When KBa2Ga2F11 [I4/mmm, tetragonal] is calculated with G₀W₀@HSE06, the lowest direct HSE06+G0W0 bandgap is 11.59 eV and the smallest vertical gap relative to the band gap Eg, both from HSE06-based G₀W₀ is 0.05 eV.
When CaF2-type uranium dinitride is calculated with r2SCAN, the E_form is -1.56 eV per atom.
We ran r2SCAN on a Ba2AgInO4(110) slab [P4/mmm, tetragonal] and found that its ionisation energy is 5.10 eV.
We ran r2SCAN on ZnZrF6 [Fm-3m] and found that its density is 3.44 g/cm³, its formation energy with respect to competing phases is 19 meV per atom and its cohesive energy Ec is 5.04 eV per atom.
When body-centered cubic tantalum is calculated with r2SCAN, the mean atomic volume is 18.1 Å3/atom. Measurements on Ta (Im-3m) find a volume of 18.01 Å³/atom (diffraction).
When Ba(BF4)F [Pmn2_1, orthorhombic] is calculated with HSE06, the calculated direct gap Eg^dir is 10.05 eV and the calculated electronic band gap Eg with SOC included is 9.99 eV.
When LiFe6Ge5 [R-3m] is calculated with r2SCAN, the density is 7.28 g/cm³, the formation energy with respect to competing phases is 0 meV per atom, the cohesive energy Ec is 4.18 eV per atom and the density of states at the Fermi energy is 0.41 per eV per atom. In the lab, LiFe6Ge5 (monoclinic, C2/m) shows a density of 7.16 g/cm³ (directly measured, not X-ray density).
When SrMg2Sb2 [P-3m1, trigonal] is calculated with r2SCAN, the G is 29 GPa and the Young modulus is 71 GPa.
When Li4SrP3 [I4/mmm, tetragonal] is calculated with r2SCAN, the mean atomic volume is 17.8 Å3/atom.
We ran r2SCAN on a barium ditelluride(112) slab [I4/mcm, tetragonal] and found that its surface energy is 0.38 J/m^2.
We ran r2SCAN+U+rVV10 on VTcOF5·4H2O [P21] (remark: the magnetic order is undecided) and found that its net magnetization is 0.05 Bohr magnetons per atom.
We ran r2SCAN+rVV10 on TaRuSb [F-43m, cubic] and found that its density is 11.61 g/cm³, its formation energy with respect to competing phases is -118 meV per atom and its cohesive energy Ec is 6.40 eV per atom.
We ran r2SCAN on the (010) surface of γ-CoV2O6 [P-1] and found that its surface energy is 0.53 J/m^2.
We ran HSE06 on CaCrP2O7 [P-1] and found that its calculated direct gap Eg^dir is 4.65 eV, its density is 3.23 g/cm³ and its formation energy with respect to competing phases is 1 meV per atom.
When Sr2(CN2)Cl2 [C2/m, monoclinic] is calculated with diffusion Monte Carlo on cohesion (with LDA's fixed nodes, against r2SCAN+rVV10), the DMC correction to the cohesive energy is -0.11 eV per atom.
When Y2Rh2Au [Cmmm, orthorhombic] is calculated with r2SCAN, the bulk elastic modulus is 104 GPa.